Calculated properties

B2 FeCo was studied in DFT (LDA), where its magnetic moment per atom equals 2.14 Bohr magnetons per atom. Experimentally, FeCo (Pm-3m) has a net moment of 2.42 μB/atom (at room temperature, by vibrating sample magnetometry, on an annealed powder).

Within DFT-PBE, Mn3Sn (P63/mmc) (+1% biaxial strain in the (0001) plane) is found to have a magnetic moment per atom of 1.32 Bohr magnetons per atom.

AgFeVO4 (Imma) was studied in DFT-r2SCAN, where its magnetic moment per atom equals 0.57 Bohr magnetons per atom.

Within DFT-PBE, FeNiB2 (I-4m2) (-3.6% (001) biaxial strain) is found to have a magnetic moment per atom of 0.32 Bohr magnetons per atom.

Mn2PBr (Cm) was studied in DFT-PBEsol, where its magnetic moment per atom equals 0.00 Bohr magnetons per atom.

MnFe2Co2 (Fmmm) (+0.75% (001) biaxial strain) was studied in DFT-PBE, where its magnetic moment per atom equals 2.08 Bohr magnetons per atom.

Within DFT (LDA), InCrO3 (R3c) is found to have a magnetic moment per atom of 0.60 Bohr magnetons per atom.

NaFe2F6 (P42/mnm) was studied in DFT-r2SCAN, where its magnetic moment per atom equals 0.00 Bohr magnetons per atom.

Within PBEsol+U, MnNiTi2O6 (R3) (+2.25% [11-20]/[0001] shear strain) is found to have a magnetic moment per atom of 0.30 Bohr magnetons per atom.

D03 Fe3Ga (lattice fixed to that of Fe3Si) was studied in DFT-PBE, where its magnetic moment per atom equals 1.44 Bohr magnetons per atom.

Fe2N3 (P-3m1) was studied in DFT-PBE, where its magnetic moment per atom equals 0.86 Bohr magnetons per atom.

Within r²SCAN+rVV10, H2NiO2 (C2/m) is found to have a magnetic moment per atom of 0.00 Bohr magnetons per atom.

Within WC, Heusler VMn2Al (Fm-3m) (remark: doubtful) is found to have a magnetic moment per atom of 0.49 Bohr magnetons per atom. When it is measured, the saturation moment per atom is 0.5 μB (L2_1 Heusler).

Tl2NiSnTe4 (I-42m) was studied in DFT-r2SCAN (remark: doubtful: it relaxed to a cell whose proportions differ from the given one's by over 8%), where its magnetic moment per atom equals 0.25 Bohr magnetons per atom.

Within DFT-r2SCAN, VSnAs2Cl2 (P2/m) is found to have a magnetic moment per atom of 0.24 Bohr magnetons per atom.

Within DFT (LDA), MnB4 (manganese tetraboride) (Immm) (antiferromagnetic order between adjacent (001) planes) is found to have a magnetic moment per atom of 0.00 Bohr magnetons per atom.

W2MnFe (P4/mmm) (on the lattice of V2MnFe) was studied in LAK, where its magnetic moment per atom equals 0.51 Bohr magnetons per atom.

bcc Fe (Im-3m) was studied in PW91, where its magnetic moment per atom equals 2.16 Bohr magnetons per atom. Experimentally, it has a saturation moment per atom of 2.219 μB (bcc, extrapolated to 0 K).

VWSSe3 (P3m1) was studied in rev-vdW-DF2, where its magnetic moment per atom equals 0.02 Bohr magnetons per atom.

Nd2NiO4 (I4/mmm) (under 9 GPa pressure) was studied in r²SCAN+rVV10 (remark: not the ground state), where its magnetic moment per atom equals 1.14 Bohr magnetons per atom.

Within LAK, RbInCuN2 (P-4m2) is found to have a magnetic moment per atom of 0.20 Bohr magnetons per atom.

Within DFT (LDA), V3Fe3Co2 (P-4m2) is found to have a magnetic moment per atom of 0.95 Bohr magnetons per atom.

HfVS4 (C2/m) (spins alternating (001) planes) was studied in PBE+D3(BJ), where its magnetic moment per atom equals 0.00 Bohr magnetons per atom.

hcp nickel was studied in DFT-PBE, where its magnetic moment per atom equals 0.64 Bohr magnetons per atom. Experiment gives Ni (fcc, Fm-3m) a saturation moment per atom of 0.6 μB.